Computed values

Q: What does PBE give for ZrFe4Si2 in P4_2/mnm?
A: The highest spin magnetic moment among all atomic sites is 1.000 Bohr magnetons.

Task: estimate the r²SCAN result for LuScFe2O6 in P1.
Answer: highest spin magnetic moment among all atomic sites 4.040 Bohr magnetons
Experiment gives LuScFe2O6 (alloy, P63cm) an ordered moment of 3.5 μB (for Fe, 5 K, neutron powder diffraction).

Task: estimate the PBEsol+U result for VCuBr2F in P2/m (at p = 5 GPa).
Answer: highest spin magnetic moment among all atomic sites 2.673 Bohr magnetons

Q: What does PBE+U give for Li2AgVF6 in P21/c?
A: The highest spin magnetic moment among all atomic sites is 1.900 Bohr magnetons.

Task: estimate the r²SCAN result for SrNiCr3O8 in R-3m.
Answer: highest spin magnetic moment among all atomic sites 2.290 Bohr magnetons

Task: estimate the PBE+U result for LiPtVO4 in Imma.
Answer: highest spin magnetic moment among all atomic sites 1.890 Bohr magnetons

Task: estimate the vdW-DF-C09 result for Rb2ReF6 in P-3m1.
Answer: highest spin magnetic moment among all atomic sites 2.204 Bohr magnetons

Q: What does HSE06 give for Eu3CdO4 in Pm-3m?
A: The highest spin magnetic moment among all atomic sites is 6.721 Bohr magnetons.